How well do first-principles methods describe AgBiSCl2 (Cmcm)?

### Volume
| source | value | notes |
|---|---|---|
| experiment | 24.02 Å³/atom | diffraction |
| DFT (LDA) | 22.26 Å³/atom | calculated |
| r2SCAN+rVV10 | 23.69 Å³/atom | calculated |
| PET-OMAD-S (machine-learned potential) | 23.25 Å³/atom | calculated |
| DFT-HSE06 | 24.82 Å³/atom | calculated |
| optB86b-vdW | 23.9 Å³/atom | calculated |
| PBE+D3(BJ) | 23.66 Å³/atom | calculated |
| SevenNet-l3i5+D3(BJ) (machine-learned potential) | 23.55 Å³/atom | calculated |
| PET-OMat-S (machine-learned potential) | 25.15 Å³/atom | calculated |
| DFT-PBEsol | 23.24 Å³/atom | calculated |
| DFT-PBE | 25.15 Å³/atom | calculated |
| DFT-r2SCAN | 24.34 Å³/atom | calculated |
| PET-OMAD-S+D3(BJ) (machine-learned potential) | 22.19 Å³/atom | calculated |
| r2SCAN+D3(BJ) | 23.68 Å³/atom | calculated |
| r2SCAN+D4 | 23.88 Å³/atom | calculated |